Calculated properties

compound, space group, case, functional, remark, result, experimental value
Zr3Al, -, "(0001) film, about 10 Å thick, with Hf for the outermost Zr", r2SCAN, -, E_vac − E_F 4.25 eV, -
rhombohedral elemental lithium (Li), R-3m, with +2% equibiaxial strain applied parallel to (111), PBEsol, -, lattice parameter along the a axis 3.117 Å; unit-cell edge length c 7.457 Å, -
WSSe, Cm, "sheet, 1 layer", PBE+D3(BJ), -, conduction band minimum below the vacuum level 3.64 eV, -
rhombohedral SnGe, R-3m, "Sb_Sn, 1 out of 14", PBEsol, -, lattice parameter along the a axis 4.323 Å; unit-cell edge length c 21.43 Å; average distance from the dopant site to its 4 nearest neighbors 2.763 Å; volume change per atom 0.428 %, -
cubic manganese monoselenide (MnSe), Fm-3m, -, PBE, -, electronic density of states near the Fermi level (within about 0.2 eV) 0.639 states/eV per atom; average electron speed at the Fermi level 5.826 10⁵ m/s; spin polarisation near the Fermi level -28.80 %; largest local spin magnetic moment μ_spin 3.769 μB, -
CaPd2As2, -, "(100) slab, about 9 Å thick, orientation given in the ordered crystal's axes, with phosphorus in place of the outermost arsenic", r2SCAN, doubtful, electronic density of states near the Fermi level (within about 0.2 eV) 0.479 states/eV per atom, -
gamma-lithium iron dioxide, -, -, PET-OMat-S (machine-learned potential), not the ground state, average volume per atom 9.3 Å³/atom, -
cubic Mo6AlPt, Pm-3, -, PBEsol, -, lattice parameter along the a axis 4.943 Å, -
MgZnSSe, R3m, "(11-20) surface, 10.0 Å film", PBE+D3(BJ), -, conduction band minimum below the vacuum level 3.30 eV, -
trigonal SiGe5C6, P31m, "P_C (site 2 of 3), 1 out of 18", AM05, doubtful: it includes the strain energy of another functional's geometry, energy of substitution 2.04 eV, -
monoclinic HfSn2S5Se, Cm, "2D slab, 1 ML", PET-OMAD-S+D3(BJ) (machine-learned potential), -, cleavage energy E_cl 0.52 J/m², -
hexagonal Gd2O3, P-3m1, "(0001) surface, 11.5 Å film", r2SCAN, -, net magnetic moment μ 2.80 μB per atom, -
RhPd2, -, "(0001) slab, ~14 Å thick ({111} of the parent cubic lattice), outermost Pd replaced by Cu", PBE, -, net magnetic moment μ 0.28 μB per atom, -
cubic Pb2RuFeO6, Fm-3m, -, MACE-MPA-0 (machine-learned potential), not the ground state, Hill shear modulus 55.54 GPa; Young's modulus (Voigt–Reuss–Hill average) 149.8 GPa; C11 241.3 GPa; C12 126.8 GPa; C44 54.44 GPa; frequency of the highest optical mode at Γ in the computed cell 701.6 cm-1, -
monoclinic sodium cuprate(III) (NaCuO2), C2/m, "Zn_Cu, 1 out of 6", PBE+D3(BJ), doubtful: it includes the strain energy of another functional's geometry, energy of substitution -0.47 eV, -
monoclinic LiAsSe2, Cc, -, PET-OMAD-S (machine-learned potential), -, average volume per atom 20.9 Å³/atom, "volume = 21.74 Å³/atom (100 K, diffraction)"
tetragonal CuBiOTe, P4/nmm, -, r2SCAN, doubtful: so small a gap may close between the k-points, computed bandgap 0.06 eV, band gap = 0.4 eV (approximate value)
CdAl2HfO6, P-3m1, "Zn substituting for Cd, 1 in 4", PBE, -, lattice parameter along the a axis 3.385 Å; unit-cell edge length c 11.39 Å; average distance from the dopant site to its 6 nearest neighbors 2.196 Å; volume change per atom -1.661 %, -
orthorhombic Ag3Zn3Ge2, Pmm2, -, r2SCAN, doubtful, electronic density of states near the Fermi level (within about 0.4 eV) 0.272 states/eV per atom, -
trigonal vanadium(IV) selenide (VSe2), P-3m1, "2D slab, 4 layers thick", vdW-DF-cx, not the ground state; doubtful, E_vac − E_F 5.11 eV, "VSe2 (P-3m1): work function = 5 eV (film, 1 layer, 300 K, synchrotron photoemission)"
orthorhombic Ti4TaNbMoAl9, Pmmm, -, PBE, -, electronic density of states near the Fermi level (within about 0.4 eV) 0.611 states/eV per atom, -
orthorhombic In6P4SbAs, C222, "neutral Vac_In (next to 1 As, 2 P and 1 Sb), 24-site supercell", r2SCAN, -, average nearest-neighbor outward relaxation at the defect site -0.639 Å; largest displacement magnitude among host-lattice atoms 2.239 Å, -
orthorhombic TaWGeSi3, Amm2, -, PBEsol, -, E_f -0.38 eV per atom, -
monoclinic In2GaAs3, Cm, "neutral Vac_As (site 1 of 6), 36-atom host supercell, chemical potentials taken from the elemental phases", MACE-MPA-0 (machine-learned potential), -, E_form 2.15 eV, -